Simulation summary

Compound, Symmetry, System, experiment, Theory, Result
monoclinic HfTaTi₄, C2/m, -, -, DFT (PBEsol), cell volume per atom 17.6 Å3/atom
tetragonal Rh₅Cu, P4/mmm, -, -, r2SCAN meta-GGA, "N(E) within ~0.2 eV of EF 1.313 states/eV per atom; ħω_p (directional average) 7.018 eV; intraband plasma frequency ωp (E ∥ ab) 7.332 eV; Drude plasma energy ħω_p along the c axis 6.342 eV; product of resistivity and electron mean free path, averaged over directions 4.863 10⁻¹⁶ Ω m²; (ρλ)_ab 4.428 10⁻¹⁶ Ω m²"
omega-Ti, -, -, "Ti (P63/mmc): resistivity = 42 μΩ cm (293 K, handbook value)", DFT (PBEsol), intrinsic resistivity at 300 K 50.1 uOhm cm
Zr3TiO8, P-43m, +1.6% biaxial strain in the (001) plane, -, SevenNet-l3i5 (machine-learned potential), cell volume per atom 11.5 Å3/atom